Within mBEEF, AgMo₇ (P4/mmm, No. 123) is found to have a calculated Eg of 0.0 eV.
ordered In₀.₂Al₀.₈As₀.₄Sb₀.₆ (Cm, No. 8) was studied in r2SCAN meta-GGA (remark: without LO-TO splitting), where its top zone-centre optical mode equals 343 cm⁻¹.
Within r2SCAN+D3(BJ), GaAlNP (P1, No. 1) is found to have a mass density of 3.901 g cm⁻³, a mean nearest-neighbour distance of 2.044 angstrom, an a-axis length of 6.002 angstrom, a b-axis length of 6.004 angstrom, a c of 6.127 angstrom and a ⟨dNN⟩ for Al of 1.977 angstrom.
Within HSE06+D3, CdAt₂ (R-3m, No. 166) (under 1 GPa) is found to have an a-axis length of 4.320 angstrom, a c of 20.83 angstrom, a mass density of 7.879 g cm⁻³, a mean nearest-neighbour distance of 3.063 angstrom, a min. Cd–1NN distance of 3.063 angstrom and a first-shell Cd bond distance (max.) of 3.063 angstrom.
Within PET-OMat-S (machine-learned potential), ordered Mn₂FeGe₀.₅Si₀.₅ (P-4m2, No. 115) (under 4 GPa) is found to have a lowest zone-center optical phonon frequency (negative if imaginary) of 155.8 cm⁻¹.
RbAgTe (P-6m2) was studied in DFT (PBEsol), where its incompressibility equals 27 GPa.
Within SevenNet-0 (machine-learned potential), ordered In₀.₅Al₀.₅P (P-4m2, No. 115) is found to have a mean atomic volume of 23 Å³/atom.
Within HSE06 hybrid DFT, SnZnAuZr (Pmmm, No. 47) (remark: doubtful: it includes the strain energy of another functional's geometry) is found to have an enthalpy of formation of -0.5 eV per atom.
ordered Sc₀.₂₅Ga₀.₅Al₀.₂₅N (Cmmm, No. 65) ((010) biaxial strain, ε = +2%) was studied in TPSS, where its elastic strain energy equals 7.456 meV atom⁻¹ and its direction-averaged in-plane stress σip (positive for tension) equals 6.118 GPa.
Within rVV10, Y₂H₂Te₃Se (Pm, No. 6) is found to have a direction-averaged hole mass mh (harmonic mean) of 0.333 mₑ, a shear modulus (VRH average) of 14.21 GPa, a Young's modulus (Voigt–Reuss–Hill average) of 35.41 GPa, a maximum phonon frequency at Γ (simulation cell) of 1986 cm⁻¹, a formation energy referenced to the P21/m phases of YHSe₂ and YHTe₂ of 10.34 meV atom⁻¹ and a polycrystalline Poisson's ratio ν (Hill average) of 0.246.
Within r2SCAN+D3(BJ), ordered Rb₀.₆Li₀.₄I (Immm, No. 71) is found to have a direction-averaged hole mass mh (harmonic mean) of 0.971 mₑ.
RuZr₃ (Immm, No. 71) was studied in DFT-LDA, where its N(E) within ~0.2 eV of EF equals 1.030 states/eV per atom and its Fermi-surface average of vF equals 3.231 10⁵ m/s.
In experiments on KNaSiF6 (Pnma), the volume is 13.94 Å³/atom (diffraction). potassium sodium hexafluorosilicate (P312, No. 149) was studied in r2SCAN+SOC, where its mean atomic volume equals 15 Å³/atom.
Sn₂Mg₂GeO₈ (C2, No. 5) was studied in r2SCAN meta-GGA (remark: without LO-TO splitting), where its top zone-centre optical mode equals 702 cm⁻¹.
WSn₂MgO₆ (R3, No. 146) was studied in PET-OMat-S (machine-learned potential) (remark: doubtful), where its mean atomic volume equals 14 Å³/atom.
perovskite bismuth indate (Pna2₁, No. 33) ((010) biaxial strain, ε = +0.5%) was studied in r2SCAN meta-GGA, where its lowest zone-center optical phonon frequency (negative if imaginary) equals 61.37 cm⁻¹.
Within r2SCAN meta-GGA, BaLiOH (P4/nmm, No. 129) is found to have a static dielectric constant of 20.
Within HSE06 hybrid DFT, TlCs₂Cl₃ (Immm, No. 71) ((001) biaxial strain, ε = +0.75%) is found to have a mean atomic volume of 41 Å³/atom.
PtNb₂ (I4/mcm, No. 140) (constrained to the Nb₂Co lattice) was studied in r2SCAN meta-GGA, where its 300 K lattice-scattering resistivity in the basal plane equals 55.17 uOhm cm, its phonon resistivity ρph parallel to c at room temperature equals 51.05 uOhm cm, its λ equals 0.789 and its electronic mean free path at room temperature equals 2.099 nm.
Within DFT (PBEsol), Fe₂BaC₂ (I4/mmm, No. 139) ((001) biaxial strain, ε = -1.5%) is found to have a calculated Eg of 0.0 eV.
K2CdZrO4 (I-4) was studied in r2SCAN meta-GGA (remark: without LO-TO splitting), where its top zone-centre optical mode equals 718 cm⁻¹.
Zr2VRh (P4/mmm) was studied in r2SCAN meta-GGA (remark: without LO-TO splitting), where its top zone-centre optical mode equals 244 cm⁻¹.
VGaFe₂ (Fm-3m, No. 225) ((001) biaxial strain, ε = -0.75%) was studied in HSE06 hybrid DFT, where its calculated Eg equals 1.0 eV.
Hf2Zr4Ga3O3 (P1) was studied in r2SCAN meta-GGA, where its N(E) within ~0.4 eV of EF equals 0.635 states/eV per atom, its maximum phonon frequency at Γ (simulation cell) equals 449.8 cm⁻¹ and its formation energy referenced to the R3m phases of Hf₂GaO and Zr₂GaO equals -1.074 meV atom⁻¹.
Zr2TiS2Se4 (C2/m) was studied in r2SCAN+D3(BJ), where its mean atomic volume equals 23 Å³/atom.
RuCrZrV (P4mm, No. 99) (constrained to the TaZrCrRu lattice) was studied in DFT (PBEsol), where its total magnetic moment per atom equals 0.1 μ_B/atom.
ZrSi₅C₆ (R3, No. 146) (constrained to the TiSi₅C₆ lattice) was studied in GFN1-xTB (tight binding), where its calculated Eg equals 1.4 eV.
Within HSE06 hybrid DFT, KTlTeSe4 (Cm) (+2.4% biaxial strain in the (001) plane) is found to have a calculated direct gap Eg,dir of 1.575 eV.
Within vdW-DF3-opt2, sodium hexafluorozirconate (P-31m, No. 162) (remark: doubtful) is found to have a direction-averaged hole mass mh (harmonic mean) of 8.397 mₑ.
Within HSE06 hybrid DFT, TaBa₂NO₃ (Cmcm, No. 63) (remark: without LO-TO splitting) is found to have a top zone-centre optical mode of 945 cm⁻¹.
When SrO2 (I4/mmm) is measured, the formation enthalpy is -156.4 kcal/mol (single crystal, 298 K). SrO2 (Cmcm) was studied in TPSS (remark: doubtful: it includes the strain energy of another functional's geometry), where its enthalpy of formation equals -1.9 eV per atom.
ordered WSe₀.₅STe₀.₅ (Cm, No. 8) (under uniaxial strain of -0.5% in the [001] direction) was studied in rVV10 (remark: without LO-TO splitting), where its top zone-centre optical mode equals 392 cm⁻¹.